Simulation summary

The (010) facet of GeSiC (Imm2) (3.4 Å slab) was studied in PET-OMat-S (machine-learned potential), where its surface energy σ equals 0.77 J/m^2.
A 2D form of MgGeBr6 (R3) (2 ML) was studied in DFT-HSE06, where its electron affinity equals 5.39 eV.
The (001) facet of TaNb2CN2 (Immm) (18.7 Å slab) was studied in DFT-PBEsol, where its surface energy σ equals 1.99 J/m^2.
Within HSE06@PBE, the (010) facet of InAlN2 (Pna21) (10.0 Å slab) is found to have an electron affinity of 3.97 eV.
A neutral Ti antisite on the Hf site (TiHf) in HfTi2N3 (I4/mmm) (30-site supercell) was studied in DFT-PBE, where its D(E) averaged from about 0.4 eV below to about 0.4 eV above EF equals 0.413 states/eV per atom.
gallium phosphate (I-4) was studied in MACE-MPA-0 (machine-learned potential), where its formation energy per atom equals -2.31 eV per atom. Measurements on GaPO4 (trigonal, P3121) find a formation enthalpy of -1413 kJ/mol, or -2.441 eV/atom.
Within DFT-PBE, the (010) facet of orthorhombic zinc germanium nitride (9.6 Å slab) is found to have an electron affinity of 4.30 eV.
Within DFT-PBEsol, Ni2Si (Pnma) is found to have an a-axis length of 4.915 Å, a b lattice parameter of 3.700 Å, a lattice parameter c of 7.008 Å, a theoretical density of 7.582 g/cc, an average nearest-neighbor distance of 2.301 Å and a minimum interatomic distance of 2.291 Å. Experimentally, it has a = 4.992 Å (orthorhombic Pnma, Pnma setting, diffraction, on the paper's own axes) and a density of 7.23 g/cm³ (orthorhombic).
Within Stillinger-Weber (force field), Cd4HgS5 (R3m) (remark: without LO-TO splitting) is found to have a highest phonon wavenumber at q = 0 (without LO–TO splitting) of 380 cm-1.
Within DFT-r2SCAN, a neutral vacancy on the Zr sublattice (VZr) in zirconium carbosulfide MAX phase (32-atom cell, chemical potentials of the pure elements) is found to have a defect formation energy of 4.56 eV.
The (110) facet of Sc4InN5 (C2/m) (12.1 Å slab) was studied in revPBE, where its VBM depth below vacuum equals 3.41 eV.
A sheet of TiSn3Se8 (P2/m) (1 layer) was studied in PBE+D3(BJ) (remark: doubtful), where its D(E) averaged from about 0.2 eV below to about 0.2 eV above EF equals 0.222 states/eV per atom.